First-principles data

MgHfO3 in R-3, (10-11) surface, 17.5 Å film; DFT-PBEsol; specific surface energy 1.56 J m-2
Pd5GaP in P4/mmm, Al substituting for Ga, 1 in 4; BEEF-vdW; substitution energy -0.57 eV
Au2AsPO8 in P-4; vdW-DF; ΔEf -0.98 eV/atom
Mg2VBr6 in C2/m, #12; r²SCAN+D3(BJ); mean interlayer d-spacing 6.249 Å
barium chromate(VI) in I41/a, #88; DFT-HSE06; calculated maximum gap around the Fermi energy 4.209 eV; calculated gap between the highest occupied and lowest unoccupied levels 4.209 eV [experimental value: BaCrO4 (Pnma): band gap = 2.63 eV (powder, UV-visible diffuse reflectance)]
AsSe2 in C2/m, #12, atomically thin sheet, 2 ML; HSE06+D3; calculated VBM–CBM gap 1.29 eV
SnPbGe5Se5Te2 in Imm2, #44; PET-MAD-S 1.6 (machine-learned potential) (remark: doubtful: the cell and its end members may not have kept one structure); excess enthalpy over a mechanical mixture of Imm2 Sn2Ge5Se5Te2 and Imm2 Pb2Ge5Se5Te2 0.312 meV/atom
Hf2ZrC3(110) slab in I4/mmm, #139, 4.6 Å slab; DFT-PBEsol (remark: doubtful); vacuum work function 3.14 eV
calcium molybdenum oxide in P4/nbm, #125; WC; volume per atom 12.5 Å^3/atom [experimental value: CaMoO4 (I41/a): volume = 12.98 Å³/atom (diffraction)]
Ba2Sr7 in P-31m, #162, neutral strontium monovacancy (next to 6 Ba and 6 Sr), 27-atom simulation cell; HSE12s (remark: doubtful); total magnetic moment per cell 8 μB; largest single-site spin moment (m_max) 0.272 μB
hR24-tungsten triboride, phosphorus substitutional on boron, 1 out of 24; PET-MAD-S 1.6 (machine-learned potential); substitution energy 2.86 eV
AuBi, thin (110)-oriented layer, ~10 Å thick; DFT-HSE06; calculated VBM–CBM gap 0.00 eV